Computed values

Formula, Symmetry, System, Theory, Remark, Result, measured
MgCd2HgTe4, I-42m, -, HSE, -, lattice parameter along the a axis 6.534 Å; unit-cell edge length c 13.10 Å, -
MnFe₃CoNi, P4mm, "(1 1 0) facet, 5.2 Å thick film", HSEsol, -, theoretical bandgap energy 0.00 eV, -
BaThP₂O₈, C2/c, "neutral Th vacancy (V(Th)), 48-atom host supercell", r2SCAN+D4, -, net magnetic moment of the simulation cell (spin only) 4 Bohr magnetons; maximum local spin moment 0.512 Bohr magnetons, -
BaCuO2, P4/mmm, -, MN15-L, -, average DOS within approximately ±0.4 eV of the Fermi level 0.180 states/eV per atom, -
La₂AuCu₄Sn₃, C222, -, HSE, -, average DOS within approximately ±0.4 eV of the Fermi level 0.349 states/eV per atom, -
SnSi₁₁, C222, "neutral antisite Sn on the Si sublattice (Sn(Si)) (site 2 of 5), 48-atom supercell, Si-rich conditions", GGA-PBEsol, -, formation enthalpy -0.12 eV, -
Cd₅Se₃Te₂, R3m, -, SOGGA, doubtful: the gap is so narrow that the bands may be crossed or inverted, theoretical minimum direct energy gap 0.074 eV, "CdSe0.6Te0.4 (hexagonal, P63mc): band gap 1.55 eV (film, optical absorption)"
MoCo8, I4/mmm, "(001) surface, 5.2 Å film", BEEF-vdW, doubtful, magnetic moment 1.23 μB per atom, -
Rh₂Si, Pnma, -, r2SCAN+SOC, -, average DOS within approximately ±0.4 eV of the Fermi level 0.638 states/eV per atom, -
Y₂CF₂, -, "(11-20) surface slab, ≈7-Å-thick layer with the outermost Y substituted by Lu, indices in the ordered crystal's lattice basis", HSE, -, theoretical minimum direct energy gap 1.945 eV, -
LaNiGe₃, I4mm, -, GGA-PBEsol, -, volume 18.3 Å^3/atom, -
Sc₂Zr₂Se₅S, Pm, -, r²SCAN, -, mean bond length at the Se site for 4-fold coordination 2.722 Å; mean bond length at the S site for 4-fold coordination 2.607 Å, -
CoPSe, Pbca, "(001) surface, 16.6 Å film", PET-OMat-S (machine-learned potential), -, surface energy per unit area 0.56 J/m^2, -
Hf₂TiSnTe₅S₃, Pm, -, SevenNet-l3i5 (machine-learned potential), doubtful: it includes the strain energy of another functional's geometry, alloy formation enthalpy from the P2/m parent compounds Hf₂TiSnS₈ and Hf₂TiSnTe₈ 20.77 meV/atom, -
Pd2AgGa, P4/mmm, -, PET-OMat-S (machine-learned potential), -, lowest q = 0 optical phonon frequency ν_opt (minus sign if imaginary) 91.55 cm⁻¹, -
Ti₂NbGe₆, C222, "(0 0 1) facet, 20.2 Å thick film", HSEsol, -, work function φ 4.22 eV, -